First-principles data

Crystal  Symmetry  experiment  Functional  Remark  Result
Pm-3m TbZn (110)/P-31m Ta2N (10-10) interface  -  -  r2SCAN+rVV10  -  ideal work of separation (W_sep) 3.24 J/m²; minimum distance across the interface d_min 2.31 angstrom; contact potential -0.560 eV
Fm-3m ZrB12 (110)/Fd-3m Gd2Sn2O7 (110) interface  -  -  r2SCAN+rVV10  -  minimum distance across the interface d_min 1.36 angstrom; dipole potential step across the interface 0.237 eV
P31c Si3N4 (10-10)/Pnma Sb2Se3 (100) interface  -  -  r2SCAN+rVV10  -  ideal work of separation (W_sep) 0.798 J/m²; minimum distance across the interface d_min 2.06 angstrom; dipole potential step across the interface -0.213 eV
Al0.625Ga0.375As0.8125P0.1875/Al0.25Ga0.75As0.375P0.625 heterostructure, pseudomorphic on GaAs(001)  -  -  HSE06 + SOC  -  conduction band discontinuity ΔEc (positive if higher in Al0.25Ga0.75As0.375P0.625) -0.0394 eV; valence band discontinuity ΔEv (positive if higher in Al0.625Ga0.375As0.8125P0.1875) -0.107 eV; computed band gap Eg of Al0.625Ga0.375As0.8125P0.1875 1.92 eV; computed band gap Eg of Al0.25Ga0.75As0.375P0.625 1.78 eV
double perovskite Sr2CdWO6  P2_1/c  -  r2SCAN  -  bulk elastic modulus 137 GPa
Fm-3m Ag (100)/P2_1/c Bi2O3 (010) interface  -  -  r2SCAN+rVV10  this method failed a lab check: work of separation  ideal work of separation (W_sep) 0.610 J/m²
P6/mmm ThNi2 (10-10)/F-43m BeTe (110) interface  -  -  r2SCAN+rVV10  this method failed a lab check: work of separation  ideal work of separation (W_sep) 2.26 J/m²
delta-TaN  Fm-3m  TaN (P-6m2): bulk modulus 369 GPa (powder, synchrotron XRD in a diamond anvil cell to 41 GPa)  r2SCAN  -  bulk elastic modulus 354 GPa
Fm-3m HfN (100)/Fm-3m BaS (100) interface  -  -  r2SCAN+rVV10  this method failed a lab check: work of separation  ideal work of separation (W_sep) 0.781 J/m²
I4/mmm In (101)/P6_3/mcm Hf5Al3N (10-10) interface  -  -  r2SCAN+rVV10  -  ideal work of separation (W_sep) 2.11 J/m²; minimum distance across the interface d_min 2.75 angstrom; contact potential -0.752 eV
P-4m2 HgCdTe2 (100) [zincblende (110)]/Cc Cu2GeSe3 (010) interface  -  -  r2SCAN+rVV10  -  ideal work of separation (W_sep) 0.318 J/m²; minimum distance across the interface d_min 2.64 angstrom; dipole potential step across the interface -0.506 eV
Pm-3m TaIr3 (100)/Fm-3m LaP (100) interface  -  -  r2SCAN+rVV10  -  minimum distance across the interface d_min 2.45 angstrom; dipole potential step across the interface 1.45 eV
I41md NbP(101) on Fm-3m K2SnCl6(111), fit 3  -  -  r2SCAN+rVV10 with HSE06 band edges  this method failed a lab check: a barrier's change between two metals on one substrate  n-type Schottky barrier height 0.433 eV; p-type Schottky barrier height 3.26 eV
ordered Ta0.5Nb0.5O2  C2/m  -  r2SCAN  -  density 6.90 g/cm^3; decomposition energy ΔEd (compound minus competing phases) 58 meV per atom; E_coh per atom 7.11 eV atom⁻¹
Fm-3m Ag (100)/F-43m ZrCoBi (100) interface  -  -  r2SCAN+rVV10  this method failed a lab check: work of separation  ideal work of separation (W_sep) 1.92 J/m²
Pd (001) coating on MgAl2O4 (001) (spinel structure)  -  -  r2SCAN+rVV10  -  interface distance d_int 2.32 angstrom